First-principles data

Calculations on PtHf2Se6 in R-3 with MS-B86bl yield a calculated energy gap of 0.89 eV.
With HSE06, we obtain for Li3Lu2ScPt3Ge3 in Imm2 a calculated energy gap of 1.09 eV.
Calculations on Al3In2As5 in I-4m2 (at 1 GPa) with PBEsol yield a calculated energy gap of 0.93 eV.
Calculations on Si3C2 in Cm (-0.8% biaxial strain in the (001) plane) with HSE06 yield a calculated energy gap of 0.00 eV.
With vdW-DF, we obtain for Ga4Ba in I4/mmm a calculated energy gap of 0.00 eV.
With HSE06+D3, we obtain for TiSe2I2 in C2/m (on the lattice of ZrSe2I2) a calculated energy gap of 1.74 eV.
With HSE06+D3(BJ), we obtain for TiNBr in R-3m (-2% uniaxial strain along [11-20]) a calculated energy gap of 1.34 eV.
Calculations on CeRbS2 in R-3m with HSE06 yield a calculated energy gap of 2.58 eV.
Calculations on Zn2IrY3 in P4/mmm with HSE06 yield a calculated energy gap of 0.00 eV.
Calculations on Mg3RbCs2H9 in R-3m with r2SCAN+rVV10 yield a calculated energy gap of 3.46 eV.
Calculations on γ-GaSe (+3% shear strain between [11-20] and [1-100]) with HSE06+D3 yield a calculated energy gap of 1.89 eV. As measured, unstrained GaSe (R3m) has a band gap of 2.0 eV.
Calculations on K2NiF2Br2 in C2/m with GW (G0W0 from r2SCAN) yield a calculated energy gap of 5.22 eV.
With PBEsol, we obtain for sphalerite (ZnS) a calculated energy gap of 2.09 eV. In the lab, it shows a band gap of 3.6 eV (sphalerite).
With AM05, we obtain for SnAu2Ba2 in Immm (+3% biaxial strain in the (100) plane) a calculated energy gap of 0.00 eV.
With optPBE-vdW, we obtain for CdFrICl2 in P4/mmm a calculated energy gap of 0.71 eV.
With r²SCAN, we obtain for Co in Pm-3n a calculated energy gap of 0.00 eV. As measured, Co (phase not stated) has a band gap of 0 eV (a metal, no gap).
With HSE06, we obtain for TeSe3O in P1 (-2% biaxial strain in the (010) plane) a calculated energy gap of 2.12 eV.
Calculations on InAl5P6 in C222 (on the lattice of InAl5As6) with r²SCAN yield a calculated energy gap of 2.10 eV.
Calculations on Al3BSbAs3 in Amm2 with PBEsol yield a calculated energy gap of 0.70 eV.
Calculations on AuLaS2 in P2_1/m (+2.4% uniaxial strain along [100]) with HSEsol yield a calculated energy gap of 2.25 eV.
With LDA, we obtain for AlScO3 in R-3 a calculated energy gap of 4.45 eV.
Calculations on RhLaGe in P-6m2 with HSE06 yield a calculated energy gap of 0.00 eV.
With HSE06, we obtain for MoSrO4 in R-3m (on the lattice of SrUO4) a calculated energy gap of 0.98 eV.
With ωB97X, we obtain for Mg2OS in Pmmn (at 6 GPa) a calculated energy gap of 9.41 eV.